Computed values

Task: estimate the MEAM (force field) result for CoCu2 (I4/mmm) (-1% biaxial strain in the (110) plane).
Answer: average volume per atom 12 Å³/atom

Q: What does PBE+U give for V8Li5O16 (P-1)?
A: The max. atomic spin moment ms is 1.850 μB.

Task: estimate the PW91 result for Hf2PbSrSe6 (Amm2).
Answer: hole effective mass (harmonic mean over directions) 0.265 m₀

Task: estimate the DFT-PBEsol result for copper germanide (P-6m2) (-0.75% equibiaxial strain in (0001)).
Answer: density of electronic states g(E) within roughly 0.2 eV on either side of the Fermi level 0.285 states/eV per atom, average Fermi velocity 10.05 10⁵ m/s and direction-averaged in-plane stress σip (positive for tension) -1.734 GPa

Q: What does DFT-PBEsol give for ordered CdS0.5Te0.5 (P3m1) (uniaxial strain ∥ [11-20]: +0.5%)?
A: The average volume per atom is 29 Å³/atom.

Q: What does DFT-PBEsol give for ordered NbAs0.375P0.625 (Cm) (+2% equibiaxial strain in (001))?
A: The calculated bandgap energy is 0.0 eV.

As measured, YRbS2 (R-3m) has a band gap of 4.04 eV (doped, band edge in photoluminescence excitation).
Q: What does DFT-PBEsol give for YRbS2 (R-3m) (+1% equibiaxial strain in (11-20))?
A: The calculated bandgap energy is 2.2 eV.

Task: estimate the DFT-PBE result for W3VS8 (Pmm2) (+1.6% uniaxial strain along [100]).
Answer: density of electronic states g(E) within roughly 0.4 eV on either side of the Fermi level 0.234 states/eV per atom

Task: estimate the PET-MAD-S 1.6 (machine-learned potential) result for a 2D sheet of ordered BiSbSe0.5Te2.5 (uniaxially strained by +3% along a shortest lattice vector, transverse dimensions unchanged).
Answer: ΔE vs. the undeformed cell 4.572 meV/atom and uniaxial stress as force per unit width (positive for tension) 1.479 N/m

Task: estimate the MACE-MPA-0 (machine-learned potential) result for Fe4ZrSr (F-43m) (pressurized to 12 GPa).
Answer: average volume per atom 15 Å³/atom

Experiment gives SiC (P63mc) an electron mass of 0.61 m_e (6H).
Q: What does GLLB-SC give for 6H-SiC (P63mc)?
A: The CBM effective mass is 0.61 m₀.

Q: What does PET-OMat-S (machine-learned potential) give for GeVN2F2 (Pm) (remark: without LO-TO splitting)?
A: The maximum zone-center phonon frequency (no LO-TO splitting) is 826 cm-1.

In the lab, GaP (F-43m) shows a shear modulus of 55.3 GPa (isotropic average of measured elastic constants), a Young's modulus of 142 GPa, a C11 of 141.2 GPa (zincblende, single crystal, 300 K, n-type, 1-8e16 cm-3), a C12 of 62.1 GPa (298 K) and a C44 of 70.47 GPa (single crystal, 300 K).
Q: What does DFT-PBE give for cubic gallium phosphide?
A: The Hill shear modulus is 51.20 GPa, the E_Hill is 125.6 GPa, the elastic stiffness c11 is 125.0 GPa, the elastic stiffness c12 is 52.35 GPa and the elastic stiffness c44 is 64.43 GPa.

As measured, Mn (cubic) has a Poisson's ratio of 0.24.
Q: What does DFT-PBEsol give for manganese (Im-3m)?
A: The elastic stiffness c44 is 132.9 GPa and the Poisson's ratio νH in the Hill approximation is 0.401.

Task: estimate the DFT-PBEsol result for nickel tantalate (P-1) (+2% equibiaxial strain in (001)) (remark: doubtful).
Answer: hole effective mass (harmonic mean over directions) 4.169 m₀

Task: estimate the DFT-PBEsol result for a 2D sheet of cobalt(II) iodide (using the FeI2 cell parameters).
Answer: spin polarisation in the vicinity of the Fermi level 94.32 % and max. atomic spin moment ms 0.881 μB